[DFT-r2SCAN] tetragonal Ti₃Ru₂Au(101) surface (P4/mmm, #123), 11.6 Å slab: mean density of states in a window of roughly ±0.2 eV centred on EF = 0.786 states/eV per atom
[DFT-HSE06] delafossite ScCuO₂ (R3̄m, #166), point defect Nb_Sc, 1 in every 7 substituted: calculated widest DOS gap near the Fermi level EF = 1.799 eV, calculated highest occupied to lowest unoccupied eigenvalue gap = 1.258 eV; vs experiment: undoped ScCuO2 (3-layer polytype, R-3m): optical gap 3.88 eV (powder, UV-vis absorption spectra)
[r2SCAN+D3(BJ)] cubic Ba₂TaRuO₆ (Fm3̄m, #225), point defect Nb_Ta, 1 in every 4 substituted: mean density of states in a window of roughly ±0.4 eV centred on EF = 0.290 states/eV per atom, spin polarization near EF = -84.02 %, total magnetic moment per cell = 4 Bohr magnetons, highest spin moment of any atom = 0.702 Bohr magnetons
[DFT-HSE06] tetragonal Ti₂Pd₂Au₂InAl (P4̄m2, #115), neutral point defect In_Pd, 32-atom cell, chemical potentials of the pure elements (remark: doubtful: it includes the strain energy of another functional's geometry): formation energy = 1.98 eV
[DFT-PBEsol] tetragonal Y₄Ir₃Au (P4/mmm, #123): mean density of states in a window of roughly ±0.4 eV centred on EF = 0.502 states/eV per atom
[DFT-HSE06] monoclinic CuAlSTe (Cc, #9), point defect I_Te, 1 in every 10 substituted (remark: doubtful: it includes the strain energy of another functional's geometry): ΔE_sub = 2.13 eV
[r2SCAN+rVV10] tetragonal LaYPd₂ (P4/mmm, #123), point defect Ni_Pd, 1 in every 16 substituted: mean density of states in a window of roughly ±0.4 eV centred on EF = 0.732 states/eV per atom
[DFT-HSE06] hexagonal Ba₅Al₅Si (P6̄m2, #187): mean density of states in a window of roughly ±0.4 eV centred on EF = 0.359 states/eV per atom